Computed values

Within r2SCAN meta-GGA, M'-type yttrium tantalate is found to have a lattice constant a of 5.121 Å, a lattice constant b of 5.466 Å and a lattice constant c of 5.311 Å. Experiment gives it a = 5.295, b = 5.46, c = 5.108 Å (M' monoclinic, 300 K, P2/a setting, powder XRD, on the paper's own axes).
Within r2SCAN meta-GGA, the beta-molybdenum disilicide (0001) surface in P6_222, #180 (11.0 Å thick) (remark: doubtful: it includes the strain energy of another functional's geometry) is found to have a surface energy of 2.12 J/m².
Nitrogen incorporated on the carbon sublattice (N_C) in CSi7 in P-4m2, #115 (sublattice concentration 1/4) was studied in LAK (remark: doubtful: it includes the strain energy of another functional's geometry), where its substitution energy equals -0.10 eV.
A freestanding sheet of ordered WS1.5Se0.5 in Cm, #8 (3 layers thick) was studied in PBE+D3(BJ), where its mean distance to the nearest neighbour equals 2.428 Å, its height between the outermost atoms equals 15.66 Å and its mean spacing of the layers equals 6.178 Å.
Within HSE06@PBE, LiC in Immm, #71 is found to have a calculated smallest direct gap of 4.706 eV.
Within DFT (PBE), the delta′-niobium nitride (10-10) surface in P6_3/mmc, #194 (10.2 Å thick) is found to have a work function of 3.51 eV. Experiment gives NbN (phase not stated) a work function of 3.92 eV.
Within PET-MAD-S 1.6 (machine-learned potential), AgIn in Pm, #6 is found to have a formation energy of -0.01 eV per atom.
The (10-10) surface of Ti2NbAl3 in P-3m1 (15.6 Å film) was studied in DFT (PBE), where its density of states within about 0.2 eV of the Fermi level equals 0.781 states/eV per atom.
Within HSE06@PBE, a freestanding sheet of TlI (thallium(I) iodide) in Cmcm, #63 (1-layer) is found to have a calculated band gap of 3.41 eV. Experiment gives bulk TlI (Cmcm) a band gap of 2.79 eV.
A freestanding sheet of NbSe2 (niobium diselenide) in P6_3/mmc, #194 (3 layers thick) was studied in DFT-LDA, where its density of states within about 0.2 eV of the Fermi level equals 0.853 states/eV per atom.
A neutral iridium vacancy defect (v_Ir) in bilayer iridate Sr3Ir2O7 in Ccce, #68 (supercell of 48 atoms) was studied in DFT (PBE) (remark: doubtful), where its density of states within about 0.4 eV of the Fermi level equals 0.616 states/eV per atom.
Within DFT (PBEsol), Al4As3P in P-43m is found to have a Vickers hardness (empirical estimate) of 6.211 GPa, a longitudinal speed of sound in a polycrystal of 6.208 km/s, a transverse speed of sound in a polycrystal of 3.482 km/s and an elastic Debye temperature of 410.2 K.
Within PBE0@PBE, the (010) surface of Al3GaP4 in Cm (3.9 Å film) is found to have an electron affinity of 3.16 eV.
Within MACE-MPA-0 (machine-learned potential), W4Co4B2AsP in Pm, #6 is found to have a transverse speed of sound in a polycrystal of 3.041 km/s and an elastic Debye temperature of 451.2 K.
O substituting for B in Nb3B2 in P4/mbm (1 in 12) was studied in r2SCAN meta-GGA, where its density of states within about 0.4 eV of the Fermi level equals 0.316 states/eV per atom.
Within DFT (PBEsol), the ordered Cd0.6Zn0.4S0.6Se0.4 (11-20) surface in R3m, #160 (4.0 Å thick) is found to have a calculated smallest direct gap of 2.202 eV.
the HfSiC2 (11-20) surface in R3m, #160 (8.3 Å thick) was studied in HSE06@PBE, where its calculated smallest direct gap equals 1.582 eV.
Within DFT (PBEsol), In3P2As in Cm, #8 (remark: doubtful: the gap is so narrow that the bands may be inverted) is found to have an electron effective mass of 0.03 electron masses.
Zr4C3N in Pm-3m, #221 was studied in PW91 (remark: doubtful), where its density of states within about 0.4 eV of the Fermi level equals 0.207 states/eV per atom.
Within PET-MAD-S 1.6 (machine-learned potential), Ta2W2TiC5 in I4/mmm, #139 (remark: without LO-TO splitting) is found to have a highest zone-center phonon of 677 cm⁻¹.
Within DFT (PBEsol), a neutral P-on-Al antisite in wurtzite AlP in P63mc (36-atom cell) is found to have a mean outward shift of the defect site's first shell of neighbours of 0.005 Å and a largest shift of a host atom of 0.075 Å.
Within DFT (PBEsol), CdAl4 in R-3m, #166 is found to have a volume of 17.4 Å³ per atom.
Within DFT-LDA, the (010) surface of CoNiGe2 in Pmc21 (5.9 Å film) is found to have a work function of 4.40 eV.
the WGeSi (100) surface in I4mm, #107 (6.5 Å thick) was studied in DFT (PBEsol), where its surface energy equals 2.60 J/m².